Computed values

Pt2CuGa [Cmmm] by DFT-r2SCAN -> formation energy per atom -0.48 eV/atom
Cs2TeI4 [P4/mmm] by r2SCAN+rVV10 (remark: without LO-TO splitting) -> highest Γ-point phonon frequency 133 cm⁻¹
WMoS4 [P-6m2] by r2SCAN+D4 -> atomic volume 18.2 Å3/atom
RbIClF [Cm] by r2SCAN+rVV10 -> theoretical Eg 2.81 eV
Ca(OCN)2 [C2/m] by rev-vdW-DF2 -> magnetization M 0.00 μ_B/atom
Cs2Pt3Se4 [Fmmm] by r2SCAN+rVV10 -> effective mass of electrons 1.02 m0
sodium trifluoroberyllate (NaBeF3) [Cc] by HSE06, on the structure from r2SCAN+rVV10, of the electrons alone, at long wavelengths -> n (HSE06) 1.284, HSE06 birefringence 0.010
K3Au3As2 [R-3m] by an optimally tuned hybrid with spin-orbit coupling -> theoretical Eg 1.25 eV
Rh3InPbS2 [R-3m] by DFT-r2SCAN -> theoretical Eg 0.00 eV
dicopper antimonide (Cu2Sb) [P4/nmm] by DFT-PBEsol -> twice the first moment of the Eliashberg function α²F(ω) 61 meV², ωln 11.7 meV
Mg3GaSb3 [P2/m] by DFT-r2SCAN -> atomic volume 29.6 Å3/atom
CsAgCdS2 [Cmme] by DD-RSH-CAM with spin-orbit coupling -> theoretical minimum direct energy gap less the fundamental gap with the dielectric-dependent range-separated hybrid DD-RSH-CAM 0.26 eV
r-boron monosulfide by DFT-r2SCAN -> magnetization M 0.00 μ_B/atom
LiCu2VS4 [P-42m] by DFT-HSE06 -> theoretical Eg 1.95 eV
Li2IrPd [Pnma] by a learned potential, on a structure that the potential relaxed and DFT didn't -> MLIP-relaxed volume (no DFT relaxation) 13.21 Å3/atom, MLIP formation energy (MLIP-relaxed structure, no DFT relaxation) -0.242 eV/atom, ML-potential decomposition energy (negative if stable, structure relaxed by the potential and not by DFT) 54 meV/atom
lead squarate (PbC4O4) [I4/mcm] by r2SCAN+rVV10 -> lowest optical phonon frequency 65 cm⁻¹, wavenumber of the highest vibrational mode at the Brillouin zone center with TO–LO splitting 1809 cm⁻¹, combined spectral width of the hyperbolic regions 222 cm⁻¹, lowest IR-active phonon frequency 78 cm⁻¹
NaSrAsTe3 [P1] by at 0 K, r2SCAN+rVV10 -> max. clamped EO coefficient rij 20.83 pm/V, largest n³r at constant strain 395.5 pm/V, best-direction ratio of clamped n³r to the dielectric constant along the field 34.55 pm/V
strontium nitride hydride (Sr2NH) [R-3m] by the Bethe-Salpeter equation (on r2SCAN's bands) -> S1 exciton binding energy (BSE) 0.438 eV, splitting between the lowest singlet and the lowest bright exciton 0.000 meV, total oscillator strength density of the lowest-lying bright exciton 0.26 per nm³, oscillator strength of the first bright exciton along its strongest polarization direction 0.4 per nm³, energy of the lowest singlet exciton relative to the lowest triplet 187.5 meV
MgCdBr4 [R-3m] by r2SCAN, averaged at 300 K -> average effective mass of holes 3.47 m0
Ta3Sn [Pm-3n] by DFT-r2SCAN -> atomic volume 18.5 Å3/atom [measured: volume = 18.36 Å³/atom (diffraction)]
RbNa(IO3)2 [Pc] by DFT-r2SCAN -> ρ 4.33 g/cc, energy relative to the most stable decomposition products 34 meV/atom, atomization energy per atom 3.09 eV/atom
Li10Sc3TeBr17 [I4/mcm] by DFT-r2SCAN -> formation energy per atom -1.74 eV/atom
PdAuAl4 [P4/mmm] by r2SCAN, from the optical spectrum -> Drude plasma energy ħω_p 7.96 eV
BaPtSi [P213] by DFT-r2SCAN -> ρ 8.04 g/cc, energy relative to the most stable decomposition products -175 meV/atom, atomization energy per atom 5.21 eV/atom, density of states at the Fermi level 0.21 per eV per atom